First-principles data

When the (100) surface of tetragonal Cu3Ag2 in P4/mmm (9.8 Å film) is calculated with WC (remark: doubtful: it includes the strain energy of another functional's geometry), the surface energy is 1.57 J/m^2.

We ran GW (G0W0@r2SCAN) on CdZn3O4 in Pm and found that its calculated largest gap near EF is 1.524 eV and its calculated E_gap (HOMO-LUMO) is 1.524 eV. When CdZn3O4 (alloy, P63mc) is measured, the band gap is 2.46 eV (film, near-band-edge luminescence).

When monoclinic GaRh8Y3 in Cm is calculated with r²SCAN, the DOS within ~0.4 eV of EF is 0.860 states/eV per atom.

We ran r2SCAN+D3(BJ) on triclinic Zr3Hf2Se10 in P-1 and found that its calculated largest gap near EF is 0.680 eV and its calculated E_gap (HOMO-LUMO) is 0.680 eV.

We ran GGA-PBEsol on tetragonal PdV8 in I4/mmm and found that its DOS within ~0.4 eV of EF is 1.105 states/eV per atom.

We ran WC on Pb incorporated on the Si sublattice (next to 4 Si) in tetragonal SiSn in I-4 (1 in 15) and found that its calculated largest gap near EF is 0.364 eV and its calculated E_gap (HOMO-LUMO) is 0.364 eV.

We ran GGA-PBEsol on a neutral Y vacancy defect in monoclinic MnCrY2O6 in P21/c (40-atom cell, from the pure elements) (remark: not the ground state) and found that its defect formation energy is 6.64 eV.

When orthorhombic CuPt3Ba2Ge4 in C222 is calculated with GGA-PBEsol, the DOS within ~0.4 eV of EF is 0.508 states/eV per atom.

We ran LDA on a neutral Ba vacancy defect in tetragonal BaLiOH in P4/nmm (32-atom cell) (remark: doubtful: the moment doesn't fit the electron count, so bands are partly filled on this k-mesh) and found that its net magnetic moment of the simulation cell (spin only) is 1.276 μB and its maximum site-projected spin moment is 0.103 μB.

When the (11-20) surface of ZnAl4As4Se in R3m (6.0 Å film) is calculated with r²SCAN, the electron affinity (EA) is 4.82 eV.

When tetragonal Ga3CuP2Te2 in P-4m2 is calculated with HSE06, the calculated bandgap is 1.18 eV.

We ran HSE06 on Mg incorporated on the Zn sublattice (site 3 of 3) in Zn2SiO4-V (1 in 8) and found that its a-axis length is 5.744 angstrom, its cell parameter along the b axis is 11.49 angstrom, its c lattice constant is 8.392 angstrom, its mean dopant–neighbour distance over the 6 closest atoms is 2.096 angstrom and its ΔV/V (per-atom volumes) is -0.417 %.

When Pt incorporated on the Ir sublattice in monoclinic IrMgP in P21/c (1 in 8) is calculated with r²SCAN, the a-axis length is 5.335 angstrom, the cell parameter along the b axis is 5.174 angstrom, the c lattice constant is 7.545 angstrom, the mean dopant–neighbour distance over the 3 closest atoms is 2.366 angstrom and the ΔV/V (per-atom volumes) is 0.451 %.

We ran r²SCAN on the (100) surface of D022 Pt3V in I4/mmm (7.7 Å film) (remark: doubtful) and found that its workfunction is 5.07 eV.

We ran HSE06 on Zr2NbAg in P4/mmm (remark: doubtful: it includes the strain energy of another functional's geometry) and found that its formation enthalpy is 0.01 eV per atom.

When cubic HgMg3Te4 in P-43m is calculated with PET-OMat-S (machine-learned potential), the formation enthalpy is -0.69 eV per atom.